NbSbP₂O₁₀ in P4mm by DFT (r2SCAN) => volume 11.7 Å³/atom
RbKS in P6₃/mmc by DFT (r2SCAN) => volume 31.1 Å³/atom
Rb2LaBiTe3S in Pm by hybrid DFT (HSE06) => volume 37.9 Å³/atom
Sr₆AsN in C2/m, under uniaxial strain of -3% in the [100] direction by DFT (r2SCAN) => volume 39.9 Å³/atom
Hg₂NiCo in P4/mmm by PET-OMat-S (machine-learned potential) (remark: not the ground state) => volume 15.7 Å³/atom
ZnIn2Te4 in R3m by r2SCAN+D3(BJ) => volume 32.7 Å³/atom
ZnHgMgSe₃ in P3m1, (112̄0)-plane biaxial strain: -3% by hybrid DFT (HSE06) => volume 25.4 Å³/atom
LaAuSe2 in C2/m, -2% biaxial strain in the (001) plane by rMS-RPBEl => volume 31.8 Å³/atom
Ga₃AuBa in I4mm by hybrid DFT (HSE06) => volume 22.8 Å³/atom
Cu₄BaAs₂ in Cmmm, (100)-plane biaxial strain: -1.2% by PET-OMAD-S (machine-learned potential) => volume 17.6 Å³/atom; vs measured: unstrained Cu4BaAs2 (R-3m): volume = 18.09 Å³/atom (diffraction)
Tl₂GeSeTe in P2₁/m by DFT (PBEsol) => volume 29.0 Å³/atom
TeO₂ in C2, pressurized to 4.5 GPa by hybrid DFT (HSE06) => volume 14.1 Å³/atom; vs measured: TeO2 (P41212) at ambient pressure: volume = 14.70 Å³/atom (diffraction)
PtSrBaCl in P2₁/m by DFT (r2SCAN) => volume 30.9 Å³/atom
ordered Ba₀.₅Ca₀.₅F₂ in Cmc2₁ by DFT (PBEsol) => volume 17.4 Å³/atom
CsSiO₆I in P312 by mBEEF => volume 16.0 Å³/atom
ordered ZnS₀.₂₅Se₀.₇₅ in P4̄3m, pressurized to 6 GPa by PET-MAD-S 1.6+D3(BJ) (machine-learned potential) => volume 20.0 Å³/atom
BaMgSbF in P4/nmm by vdW-DF-C09 => volume 25.4 Å³/atom
Mg3Zn3Se5Te in P3m1 by PET-OMAD-S (machine-learned potential) => volume 25.2 Å³/atom
Sc₄AsN₃ in Pm3̄m by r2SCAN-L => volume 13.8 Å³/atom
AlRu₄Ta₃ in Cmmm by SOGGA => volume 14.8 Å³/atom
GaInZn₃Se₆ in R3m by r2SCAN+D3(BJ) => volume 23.6 Å³/atom
Pt₄Ti₄Si₃Ge in P4̄3m by mBEEF => volume 16.7 Å³/atom
Mg₂OS in Pmmn, pressurized to 6 GPa by DFT (PBEsol) => volume 13.0 Å³/atom
WScMg₂S₃O₃ in P1 by PET-OMAD-S (machine-learned potential) => volume 15.5 Å³/atom
TlInRuH6 in P312 by optB88-vdW => volume 12.8 Å³/atom
ZnCuBa₂ in R3m by r2SCAN+D3(BJ) => volume 36.8 Å³/atom
LiSiNO in R3m by DFT-LDA => volume 9.4 Å³/atom
RbCsGe₂F₆ in Pm by PBE0-1/3+SOC => volume 22.3 Å³/atom
SnPbIn₂Rb₂ in P4mm by DFT (r2SCAN) => volume 36.7 Å³/atom
Bi₃Zn₃MgCs in Pmm2 by MACE-MPA-0 (machine-learned potential) => volume 31.8 Å³/atom
PtTa in P4/nmm by rMS-RPBEl => volume 16.5 Å³/atom
CuLuBaSe₃ in Cmcm by PBEsol0 => volume 24.4 Å³/atom